DFT results

Formula  Space group  Method  Average volume per atom [Å^3/atom]  experiment
Bi2In2Te2Se3  R-3m, rhombohedral  optB86b-vdW  31.6  -
CaRu2P2  I4/mmm, tetragonal  r2SCAN  16.2  -
chalcopyrite magnesium germanium phosphide  -  r2SCAN  22.1  -
2H-molybdenum diselenide  -  r2SCAN  21.7  -
Nd3TiAs5  P6_3/mcm, hexagonal  r²SCAN+rVV10  22.1  -
CaReH8  Cm, monoclinic  r2SCAN  8.5  -
Pt3In2Ga  P6/mmm  r²SCAN+rVV10  19.5  -
Sr2Zn3  Cmcm, orthorhombic  PBEsol  26.6  -
KNa2Tl2  R-3m, rhombohedral  r2SCAN  30.2  -
SrCdSiS4  Ama2  r2SCAN  24.2  -
chalcopyrite BeCN2  I-42d  rev-vdW-DF2  6.2  -
Li2PdH2  I4/mmm  r2SCAN  9.8  -
LiPdF2  P6_3/mmc, hexagonal  r2SCAN  10.6  -
V4OsSi3  P-4m2, tetragonal  r2SCAN  12.7  -
CaTm2S4  Pnma, orthorhombic  r2SCAN  22.9  -
BaLa2O4  Pnma, orthorhombic  r2SCAN  17.9  -
LiHg2AsI2  I-42d, tetragonal  r²SCAN+rVV10  32.2  -
ThRuBe  P-6m2, hexagonal  r²SCAN+rVV10  18.4  -
Pt2Be  I4/mmm, tetragonal  PBEsol  12.5  -
strontium molybdate  I4_1/amd, tetragonal  r2SCAN  16.8  SrMoO4 (I41/a): volume 14.71 Å³/atom (diffraction)
IrSnAs  Pmn2_1, orthorhombic  r²SCAN+rVV10  19.1  -
NaNbO2F2  P21/c  r2SCAN  13.3  -
KSr3F6  R-3m, rhombohedral  rev-vdW-DF2  20.2  -
SrBi2O6  P-31m, trigonal  HSE06  15.9  volume 15.77 Å³/atom (diffraction)
BaCa5I6F6  Pmm2, orthorhombic  vdW-DF3-opt2  24.6  -
SrCuBi  P6_3/mmc, hexagonal  HSE06  27.9  -
LiAgV2O6  R3, rhombohedral  r²SCAN+D4  10.4  -
CaLa2GeCl4  R-3m, rhombohedral  r²SCAN+rVV10  27.2  -
lithium magnesium phosphate  Pna2_1, orthorhombic  r²SCAN+rVV10  11.9  LiMgPO4 (Pnma): volume 10.05 Å³/atom (diffraction)
CsGaS3  Cc  r2SCAN  30.4  -
Li2AuP  F-43m, cubic  r2SCAN  14.1  -
CsBiP2Se6  P21  r²SCAN+rVV10  29.4  -